DFT results

r2SCAN meta-GGA run on AgSbS3 (C2/m) finished: volume = 25.8 Å³ per atom
DFT (PBE) run on Si3Ge (Cc) finished: volume = 19.3 Å³ per atom
PET-OMat-S (machine-learned potential) run on V2AlC MAX phase (P6_3/mmc) finished: volume = 12.0 Å³ per atom
rev-vdW-DF2 run on rhombohedral CrBr3 finished: volume = 26.3 Å³ per atom [experimental value: volume = 25.74 Å³/atom (diffraction)]